First-principles data

niobium
functional: rev-vdW-DF2
atomic volume: 18.0 Å3/atom
measured: volume = 18.56 Å³/atom (diffraction)

RuRh (C2/m), -1.6% biaxial strain in the (100) plane
functional: GGA-PBE
N(E) within ~0.2 eV of E_F: 1.137 states/eV per atom
avg. Fermi velocity v_F: 5.162 10⁵ m/s
strain energy E_s: 15.91 meV per atom
average in-plane stress (tensile positive): -11.56 GPa

IrPtGe₂ (Pmn2₁, #31), -1.6% equibiaxial strain in (001)
functional: GGA-PBEsol
theoretical VBM–CBM gap: 0.00 eV

MgGeSi₂O₇ (C2, #5)
functional: r2SCAN+D3(BJ)
m_e*: 0.44 mₑ

rock-salt ZrN (Fm-3m)
functional: GGA-PBEsol
remark: doubtful
mean nearest-neighbour distance: 2.272 angstrom
⟨d⟩ from the Zr site to its 6 NNs: 2.272 angstrom

thallium gallium telluride, freestanding sheet, uniaxially strained in-plane by +0.75%, normal to a shortest lattice vector
functional: HSE06@PBE
remark: doubtful
EA: 3.80 eV

W₄SeTe₇ (Pm, #6)
functional: GLLB-SC
hole effective mass (harmonic mean over directions): 0.517 mₑ

Pt (Fm-3m)
functional: rSCAN
atomic volume: 15.3 Å3/atom
measured: volume = 15.08 Å³/atom (diffraction)

Zr₃CN (R3c, #161)
functional: PET-OMat-S (machine-learned potential)
formation energy per atom: -1.10 eV/atom

zinc sulfate (F-43m, #216)
functional: PBE+D3(BJ)
theoretical VBM–CBM gap: 4.02 eV

MgCdSSe (Pmm2, #25)
functional: HSE
theoretical minimum direct energy gap: 2.707 eV

PtAgCuAl (Pmmm, #47)
functional: GGA-PBEsol
longest Ag–neighbour distance in the first coordination sphere: 2.815 angstrom

PbSnSeTe (P4/mmm, #123), -2% equibiaxial strain in (001)
functional: revTPSS
strain energy E_s: 10.79 meV per atom
average in-plane stress (tensile positive): -2.984 GPa

In₂SeS (P-6m2, #187)
functional: PBE+D3(BJ)
atomic volume: 27.7 Å3/atom

Al₂PAs (P-4m2, #115), +1.2% equibiaxial strain in (001)
functional: HSE06@PBE
theoretical minimum direct energy gap: 2.073 eV

HfNbCN (P4/mmm, #123)
functional: SevenNet-l3i5 (machine-learned potential)
polycrystalline shear modulus in the Voigt-Reuss-Hill approximation: 135.9 GPa
Young's modulus (Voigt–Reuss–Hill average): 351.9 GPa
C11: 471.5 GPa
C12: 249.8 GPa
C13: 157.1 GPa
C33: 506.1 GPa

YGaAlN3 (P3m1)
functional: LDA
mean electronic dielectric constant ε_∞: 6.588

AgCu₄Al₅ (C2/m, #12), under uniaxial strain of +3.6% in the [010] direction
functional: PBEsol+D3
N(E) within ~0.2 eV of E_F: 0.220 states/eV per atom

Pt2Pd2GeSi3 (Pm)
functional: SCAN
remark: doubtful: it includes the strain energy of another functional's geometry
formation energy per atom: -0.65 eV/atom

GeC₄Si₃ (P3m1, #156), P = 20 GPa
functional: GW (G0W0 from PBE)
theoretical minimum direct energy gap: 3.630 eV

GaAlN₂ (P3m1, #156), +1.6% equibiaxial strain in (0001)
functional: revPBE+D3(BJ)
theoretical minimum direct energy gap: 2.757 eV

MgCd₂SnO₄ (Amm2, #38), under uniaxial strain of -2% in the [010] direction
functional: HSE06@PBE
theoretical minimum direct energy gap: 1.084 eV

In3GaSe2S2 (P3m1), -3.6% biaxial strain in the (0001) plane
functional: PBE+D3(BJ)
ε_zz (z normal to the (0001) plane): 2.068 %

K₄SnS₄ (P-43m, #215)
functional: r²SCAN
remark: doubtful: it includes the strain energy of another functional's geometry
formation energy per atom: -1.16 eV/atom